DFT results

Crystal & Space group & Method & Result & observed \\
\hline
BaPaO3 & Pm-3m & r2SCAN meta-GGA & mean atomic volume 18.1 Å³ per atom & - \\
Cu2BaLi2P2 & #166 & r2SCAN meta-GGA & 5p orbital population per Ba atom (occupied states) 6.0; mean energy of the filled barium 5p states measured from the Fermi level -13.84 eV; 3d orbital population per Cu atom (occupied states) 9.8; mean energy of the filled copper 3d states measured from the Fermi level -3.15 eV; 3p orbital population per P atom (occupied states) 4.7; mean energy of the filled phosphorus 3p states measured from the Fermi level -3.11 eV & - \\
Zr3IrC & Cmcm & r2SCAN meta-GGA & 44 component of the elastic stiffness tensor in Voigt notation 50.5 GPa; 55 component of the elastic stiffness tensor in Voigt notation 84.9 GPa; 66 component of the elastic stiffness tensor in Voigt notation 99.4 GPa & - \\
ErSi & #63 & r2SCAN meta-GGA & mean atomic volume 20.8 Å³ per atom & volume 20.52 Å³/atom (diffraction) \\